Task: estimate the PBE0 result for Na2CdCl2Br2 (I4/mmm).
Answer: calculated bandgap 4.53 eV

Q: What does CAM-B3LYP+SOC give for Na2HfTeO6 (R-3, #148)?
A: The calculated bandgap is 8.27 eV.

Q: What does DFT-PBEsol give for Nb2Al3 (P4/m, #83)?
A: The E_form is -0.32 eV/atom.

Task: estimate the PET-OMAD-S (machine-learned potential) result for GaAl4As3Sb2 (R3m, #160).
Answer: G_Hill 32.31 GPa, Hill Young's modulus EH 81.91 GPa, elastic constant C11 106.1 GPa, elastic constant C12 36.59 GPa, elastic constant C13 31.96 GPa and elastic constant C33 115.8 GPa

Q: What does DFT-PBEsol give for Sr2Ca2Mg2As3P (Cm, #8) (remark: doubtful)?
A: The orientationally averaged electronic relative permittivity εr,∞ is 9.063 and the direction-averaged n(0) is 3.011.

Task: estimate the DFT-PBEsol result for AlSb (F-43m) (+1% biaxial strain in the (111) plane).
Answer: volume 29.6 Å^3/atom
As measured, unstrained AlSb (F-43m) has a volume of 28.86 Å³/atom (diffraction).

Task: estimate the DFT-HSE06 result for monoclinic Cu2GeS3 (Cc) (+1.5% biaxial strain in the (001) plane).
Answer: calculated lowest direct band-gap energy E_dir 1.305 eV, strain energy Es 3.971 meV/atom and average in-plane stress (σxx + σyy)/2 (tensile > 0) 2.221 GPa
In experiments on unstrained Cu2GeS3 (Cc), the band gap is 1.65 eV (powder, 295 K, quantum-efficiency edge).

Q: What does rMS-RPBEl give for Ta3Hg (Pm-3n, #223)?
A: The density of states within about 0.2 eV of the Fermi energy is 1.547 states/eV per atom.

Q: What does DFT-PBEsol give for ZrTiNbN3 (P3m1)?
A: The volume is 10.5 Å^3/atom.

Q: What does DFT-HSE06 give for GaAl3As3Sb (Cm, #8) (-1% biaxial strain in the (100) plane)?
A: The lowest ω_opt(Γ) (< 0 if imaginary) is 60.42 1/cm.

Task: estimate the DFT-PBEsol result for NiRhCu8 (P2/m).
Answer: density of states within about 0.2 eV of the Fermi energy 0.547 states/eV per atom

Q: What does MS1 give for Hf2CSn MAX phase?
A: The density of states within about 0.2 eV of the Fermi energy is 0.366 states/eV per atom.

Task: estimate the DFT-r2SCAN result for YLiAu4 (R3m) (on the lattice of YPdAu4).
Answer: ρλ product along [001] 44.15 10⁻¹⁶ Ω m²

Q: What does LAK give for LaTaNi2Ge2 (P-3m1)?
A: The E_form is -0.57 eV/atom.

Q: What does SevenNet-0 (machine-learned potential) give for HfPt5 (Cmmm, #65)?
A: The G_Hill is 30.28 GPa, the Hill Young's modulus EH is 86.50 GPa, the isotropic Poisson ratio (VRH) is 0.428, the polycrystalline P-wave velocity is 3.511 km s⁻¹, the shear sound speed (polycrystalline) is 1.244 km s⁻¹ and the Debye temperature from elastic wave velocities is 165.9 K.

Q: What does DFT-PBEsol give for LiCoBr4 (I-4)?
A: The polycrystalline P-wave velocity is 1.851 km s⁻¹, the shear sound speed (polycrystalline) is 1.004 km s⁻¹ and the Debye temperature from elastic wave velocities is 109.0 K.

Q: What does DFT-PBEsol give for LaBi2O4Cl (P4/mmm, #123)?
A: The volume is 17.4 Å^3/atom.

Task: estimate the DFT-r2SCAN result for PbCd3Se2Te2 (Cm, #8).
Answer: volume 27.0 Å^3/atom

Q: What does PBEsol+D3(BJ) give for AgAl3As2Te2 (P-4m2) (-1.6% biaxial strain in the (100) plane)?
A: The calculated bandgap is 0.53 eV.

Q: What does DFT-PBEsol give for Ba2Zn3 (P-3m1) (remark: without LO-TO splitting)?
A: The maximum zone-center phonon frequency (no LO-TO splitting) is 194 1/cm.

Task: estimate the PET-OMat-S (machine-learned potential) result for ZrHfNbN3 (P3m1, #156) (-1.5% biaxial strain in the (0001) plane).
Answer: volume 11.5 Å^3/atom

Task: estimate the DFT-HSE06 result for SnGe5S2Te4 (Cm, #8).
Answer: calculated bandgap 0.69 eV

Task: estimate the DFT-r2SCAN result for SrGeF6 (Fm-3m) (remark: doubtful).
Answer: reciprocal of the direction-averaged inverse hole effective mass 6.625 mₑ

Q: What does PET-OMAD-S (machine-learned potential) give for PbBiVO5 (P-1) (-1% uniaxial strain along [001])?
A: The volume is 15.5 Å^3/atom.